Calculated properties

* rhombohedral tungsten disulphide, uniaxial ε_[0001] = +2%, ε⊥ = 0: r2SCAN+D3(BJ) electron effective mass m* 0.57 mₑ
* fluorite-type platinum dialuminide (#225): SCAN calculated Eg 0.00 eV; vs experiment: band gap 0 eV (a metal, no gap)
* BaS2 (barium disulfide) (#139): GGA-PBE cell volume per atom 31.0 Å³/atom; vs experiment: BaS2 (C2/c): volume 29.04 Å³/atom (diffraction)
* CNTaTi (#156): optB88-vdW cell volume per atom 10.9 Å³/atom